Task: estimate the r2SCAN result for GeO2 [No. 194].
Answer: average volume per atom 20.8 Å³/atom
When GeO2 (P42/mnm) is measured, the volume is 9.23 Å³/atom (diffraction).

Task: estimate the r2SCAN-L result for Zr3Ru2Pt [P4/mmm] (+2% biaxial strain in the (001) plane).
Answer: average volume per atom 18.2 Å³/atom

Task: estimate the PET-MAD-S 1.6 (machine-learned potential) result for Mg2PbBe2Te5 [No. 160].
Answer: average volume per atom 31.1 Å³/atom

Q: What does PBEsol give for CsLiZnTe2 [No. 119]?
A: The average volume per atom is 30.2 Å³/atom.

Task: estimate the PBEsol result for PrFeSi [No. 129].
Answer: average volume per atom 17.0 Å³/atom

Q: What does PET-MAD-S 1.6 (machine-learned potential) give for B4NP2As [No. 156] (P = 5 GPa)?
A: The average volume per atom is 10.5 Å³/atom.

Q: What does PBEsol give for Pt2Ni2AgRu3 [No. 107]?
A: The average volume per atom is 13.4 Å³/atom.

Task: estimate the PBEsol result for CoNi5Si6 [No. 25].
Answer: average volume per atom 11.2 Å³/atom

Q: What does PBEsol give for Ag3CuSe2 [No. 155] (-1% equibiaxial strain in (11-20))?
A: The average volume per atom is 20.2 Å³/atom.

Task: estimate the r2SCAN result for Au3Ag4In2 [No. 12].
Answer: average volume per atom 18.3 Å³/atom

Task: estimate the r2SCAN result for SrPdGa [P-62m].
Answer: average volume per atom 22.2 Å³/atom

Task: estimate the PET-OMat-S (machine-learned potential) result for TiNbCu4Al2 [No. 123] (+2% equibiaxial strain in (001)).
Answer: average volume per atom 14.1 Å³/atom

Q: What does vdW-DF-cx give for Nb2CoNi2Si4 [No. 156]?
A: The average volume per atom is 14.4 Å³/atom.

Q: What does r2SCAN+rVV10 give for C5H6N2O5 [No. 2] (-1.2% equibiaxial strain in (001))?
A: The average volume per atom is 8.6 Å³/atom.
As measured, unstrained C5H6N2O5 (P-1) has a volume of 9.51 Å³/atom (298 K, diffraction).

Q: What does r2SCAN+D3(BJ) give for 1T-HfSe2 [No. 164] (under uniaxial strain of -1.5% in the [0001] direction)?
A: The average volume per atom is 24.8 Å³/atom.

Q: What does MS-PBEl give for Li6MoO6 [No. 148]?
A: The average volume per atom is 9.7 Å³/atom.

Q: What does PBEsol give for PbCd2SnSe4 [C2]?
A: The average volume per atom is 24.8 Å³/atom.

Q: What does MACE-MPA-0 (machine-learned potential) give for W5MoN6 [No. 156]?
A: The average volume per atom is 11.9 Å³/atom.

Q: What does PBEsol give for Ti4Rh4AsP3 [No. 215]?
A: The average volume per atom is 15.7 Å³/atom.

Task: estimate the r2SCAN result for Nb2NiPt [No. 10].
Answer: average volume per atom 15.2 Å³/atom

Task: estimate the MS-B86bl result for Ca2SiS4 [No. 11].
Answer: average volume per atom 23.4 Å³/atom

Task: estimate the HSE06+D3 result for C14H8N2Se3 [No. 29] (P = 8 GPa).
Answer: average volume per atom 9.4 Å³/atom
Experiment gives C14H8N2Se3 (Pca21) at ambient pressure a volume of 12.67 Å³/atom (296 K, diffraction).

Task: estimate the PET-OMat-S (machine-learned potential) result for HfNi4S4 [I-42m].
Answer: average volume per atom 16.7 Å³/atom

Task: estimate the PBEsol result for La2NiCuGe2 [No. 187] (+2% equibiaxial strain in (0001)).
Answer: average volume per atom 21.2 Å³/atom